Calculated properties

## NbZn2Co (P4/mmm)
SevenNet-0 (machine-learned potential) results
remark: without LO-TO splitting
highest phonon wavenumber at q = 0 (without LO–TO splitting): 214 cm⁻¹

## PdSn6 (P4/mmm)
SevenNet-l3i5 (machine-learned potential) results
remark: doubtful: it relaxed to a cell whose proportions differ from the given one's by over 8%
c44: 0.81 GPa
ν_H: 0.460

## rock salt InP (Fm-3m), P = 1 GPa
vdW-DF3-opt2 results
c44: 26.10 GPa
ν_H: 0.297
polycrystalline longitudinal elastic wave velocity v_l: 4.750 km s⁻¹
shear sound speed (polycrystalline): 2.552 km s⁻¹
Θ_D (elastic): 308.6 K
experimental value: InP (F-43m) at ambient pressure: Poisson's ratio 0.292 (isotropic average of measured elastic constants), longitudinal speed of sound 5.16 km/s; InP (zincblende, F-43m) at ambient pressure: transverse speed of sound 3.103 km/s (300 K, one of two shear modes), Debye temperature 420 K (273 K, calorimetric)

## ScZr2As (Cmcm)
DFT (r2SCAN) results
cell volume per atom: 21.0 Å^3/atom